Benchmark for K3YV2O8 (P-3m1)

Lattice constant c. Calculations give 7.689 Å with PBE+U, 7.598 Å with HSE06 hybrid DFT and 7.526 Å with r2SCAN meta-GGA. Measurements give 7.63 Å (293 K, diffraction).

Lattice constant a. Calculations give 5.922 Å with r2SCAN meta-GGA, 6.01 Å with PBE+U and 5.93 Å with HSE06 hybrid DFT. Experiment gives 5.889 Å (293 K, diffraction).

Volume. Calculations give 15.99 Å³/atom with PET-MAD-S 1.6+D3(BJ) (machine-learned potential), 16.53 Å³/atom with HSE06 hybrid DFT, 17.32 Å³/atom with BEEF-vdW, 17.02 Å³/atom with DFT (PBE), 16.19 Å³/atom with DFT (PBEsol), 17.18 Å³/atom with PBE+U, 16.3 Å³/atom with r2SCAN meta-GGA and 16.3 Å³/atom with r²SCAN+SOC. Experiment gives 16.37 Å³/atom (293 K, diffraction).